{"formula": "ScGa3Al2N6", "sg": "No. 146", "case": "v_Al⁰ (site 1 of 2), 48-atom supercell", "xc": "r2SCAN meta-GGA", "theoretical widest gap near the Fermi level [eV]": 1.832, "theoretical gap between filled and empty levels [eV]": 0.404}
{"formula": "M-type LuTaO4", "sg": "C2/c", "xc": "N12", "theoretical widest gap near the Fermi level [eV]": 4.123, "theoretical gap between filled and empty levels [eV]": 4.123}
{"formula": "α-Si3N4", "xc": "PBEsol+SOC", "theoretical widest gap near the Fermi level [eV]": 4.575, "theoretical gap between filled and empty levels [eV]": 4.575, "experiment": "optical gap 5.6 eV (powder, diffuse reflectance edge)"}
{"formula": "BaSn3O4", "sg": "No. 190", "case": "Sr_Ba, dopant: Sr, 16.7%", "xc": "r2SCAN meta-GGA", "theoretical widest gap near the Fermi level [eV]": 2.187, "theoretical gap between filled and empty levels [eV]": 2.187}
{"formula": "In2Al5P4Sb3", "sg": "Cm", "xc": "DSH", "theoretical widest gap near the Fermi level [eV]": 1.123, "theoretical gap between filled and empty levels [eV]": 1.123}
{"formula": "ordered Mg0.5Cd0.5Te", "sg": "No. 26", "xc": "SOGGA11-X", "theoretical widest gap near the Fermi level [eV]": 3.988, "theoretical gap between filled and empty levels [eV]": 3.988}
{"formula": "NaTl2MnCl6", "sg": "No. 87", "xc": "r²SCAN50", "remark": "doubtful", "theoretical widest gap near the Fermi level [eV]": 4.116}
{"formula": "Mg4Zn3O7", "sg": "R3m", "xc": "r2SCAN meta-GGA", "theoretical widest gap near the Fermi level [eV]": 3.045, "theoretical gap between filled and empty levels [eV]": 3.045}